Calculated properties

Formula	Space group	Case	Theory	Volume [Å³/atom]	lab value
V3As2	P4/m	-	SevenNet-l3i5 (machine-learned potential)	14.7	volume = 14.78 Å³/atom (diffraction)
ordered Mg0.5Zn0.5Al2O4	#216	at 8 GPa	r²SCAN	9.1	-
Sc5Co4Ga	P4/mmm	+0.8% uniaxial strain along [100]	GGA-PBEsol	15.3	-
ordered Rb2Zr0.5Ti0.5P2	#23	-	HSE	33.4	-